r2SCAN gives the (001) surface of Al4GeO8 (C2/m, #12) (22.8 Å film) a mean distance to the nearest neighbour of 1.787 Å, a distance between the film's outermost nuclei of 21.80 Å and a shortest distance between two atoms of 1.710 Å.
r2SCAN gives the (010) surface of TiVSi4 (P2/c, #13) (16.9 Å film) (remark: doubtful: it includes the strain energy of another functional's geometry) a surface energy of 1.99 J/m2.
When Co (phase not stated) is measured, the mean surface energy is 2.282 J/m² (high temperature, printed temperature unit doubtful). LDA predicts that the (0001) surface of dhcp cobalt (P63/mmc, #194) (9.9 Å film) (remark: doubtful: it includes the strain energy of another functional's geometry) has a surface energy of 2.70 J/m2.
Measurements on In0.5Ga0.5N (alloy, wurtzite, P63mc) find a band gap of 1.75 eV (film, 295 K, optical absorption). RPBE predicts that Ge substituting for Ga in InGaN2 (P3m1) (1 in 9) has a computed widest gap near the Fermi level of 0.350 eV and a computed gap between filled and empty levels of 0.000 eV.
PBE predicts that In2AsN (P-4m2, #115) has a highest zone-centre vibration of the computed cell of 405.2 cm⁻¹ and an energy of mixing from InAs and InN in the F-43m structure of 198.0 meV/atom.
PBEsol predicts that the (001) surface of cobalt aluminide (C2/m, #12) (7.8 Å film) has a work function of 4.40 eV.
PBE predicts that the (100) surface of rammelsbergite (nickel diarsenide) (Pnnm, #58) (11.7 Å film) has a work function of 4.72 eV.
LDA predicts that Cr5NbC6 (Pmmm, #47) (remark: doubtful) has a net moment of 0.34 μB/atom.
GFN1-xTB (tight binding) predicts that Si2CGe (R3m, #160) has a density of states within about 0.4 eV of the Fermi level of 0.133 states/eV per atom.
PBEsol predicts that a Nb_Ti center in Hf2TiC3 (P-3m1, #164) (1 in 4) has a density of states within about 0.4 eV of the Fermi level of 0.182 states/eV per atom.
PBEsol gives a Hf_Ti center in Ti2PbC (P63/mmc, #194) (1 in 16) a lattice constant a of 3.197 Å, a lattice constant c of 13.90 Å, a mean distance from the doped site to its 3 nearest neighbours of 2.216 Å and a change in volume per atom of 1.058 %.
PBEsol predicts that the (100) surface of AgAl6 (C2/m, #12) (8.7 Å film) has a mean distance to the nearest neighbour of 2.747 Å, a distance between the film's outermost nuclei of 7.735 Å and a shortest distance between two atoms of 2.725 Å.
MACE-MPA-0 (machine-learned potential) gives a La_Th center in ThOs2B2 (Fddd, #70) (1 in 6) a substitution energy of 0.41 eV.
MACE-MPA-0 (machine-learned potential) predicts that In2ScGaO6 (R3, #146) has a bulk modulus of 164 GPa.
When PbS (Fm-3m) is measured, the electron affinity is 4.6 eV (300 K). r2SCAN gives the (001) surface of B1 lead(II) sulfide (15.0 Å film) an electron affinity of 3.36 eV.
LDA predicts that Ta2CN (P3m1, #156) (remark: doubtful: it includes the strain energy of another functional's geometry) has an energy of formation of -0.62 eV/atom.
r2SCAN gives the (10-10) surface of Zr2CN (R-3m, #166) (5.6 Å film) a computed band gap of 0.00 eV.
PBEsol predicts that the (10-10) surface of Mg2ZnO3 (P-3m1, #164) (5.2 Å film) has a computed smallest direct gap of 1.331 eV.
r²SCAN+rVV10 predicts that a neutral Ag-on-As antisite (next to 6 Ag and 3 Na) in Na3Sc3Ag6As4P2 (P321) (36-atom cell) (remark: doubtful: the moment doesn't fit the electron count, so bands are partly filled on this k-mesh) has a net spin moment of the cell of 1.547 μB and a largest spin moment on one atom of 0.130 μB.
PBEsol predicts that Hf2TaTiSi8 (Pm, #6) has a density of states within about 0.4 eV of the Fermi level of 0.343 states/eV per atom and an energy of mixing from HfTiSi4 and HfTaSi4 in the P21/m structure of -3.814 meV/atom.
PBE predicts that the (100) surface of RuIr6 (C2/m, #12) (8.5 Å film) (remark: doubtful: it includes the strain energy of another functional's geometry) has a surface energy of 3.23 J/m2.
PET-OMat-S (machine-learned potential) predicts that an As_Te center (next to 3 Sb and 3 Te) in GST124 (R-3m, #166) (1 in 16) has a substitution energy of -0.02 eV.
MACE-MPA-0 (machine-learned potential) gives the (11-20) surface of CoAuIn4 (R-3m, #166) (6.8 Å film) a surface energy of 0.73 J/m2.
PBEsol gives a P_S center in a sheet of TiSSe (1 in 12) (remark: doubtful) a substitution energy of 1.96 eV.
PBEsol gives a Pt_Cu center in Cs2Cu2TiSe4 (P42/mcm, #132) (1 in 8) a lattice constant a of 5.811 Å, a lattice constant c of 14.14 Å, a mean distance from the doped site to its 4 nearest neighbours of 2.503 Å and a change in volume per atom of 0.524 %.
When Pt2PbO4 (P-1) is measured, a = 6.116, b = 6.65, c = 5.55 Å (powder X-ray diffraction, on the paper's own axes). PBEsol predicts that Pt2PbO4 (P-1, #2) has a lattice constant a of 5.562 Å, a lattice constant b of 6.125 Å and a lattice constant c of 6.651 Å.
SevenNet-l3i5 (machine-learned potential) predicts that a neutral Ti_i center in TiSiC2 (P3m1, #156) (36-atom cell, from the pure elements) has a defect formation energy of -1.38 eV.
PBE0@PBE gives a slab cut parallel to the (001) plane of strontium sulphide (about 12 Å thick) an electron affinity of 1.32 eV.
rev-vdW-DF2 predicts that Ga substituting for Ge in GeBiSbTe4 (R3m) (1 in 4) has a lattice constant a of 4.302 Å, a lattice constant c of 41.47 Å, a mean distance from the doped site to its 3 nearest neighbours of 2.854 Å and a change in volume per atom of -0.532 %.
PBE+D3(BJ) predicts that TlGaPAs (R3m, #160) (remark: doubtful: it includes the strain energy of another functional's geometry) has an energy of formation of -0.04 eV/atom.
PET-MAD-S 1.6 (machine-learned potential) predicts that the (110) surface of WCuAl4 (Cmme) (6.7 Å film) has a surface energy of 1.51 J/m2.
MACE-MPA-0 (machine-learned potential) gives a neutral Au_La center (site 2 of 2) in LiLa4AuO8 (Cmmm, #65) (28-atom cell, from the pure elements) a defect formation energy of 8.61 eV.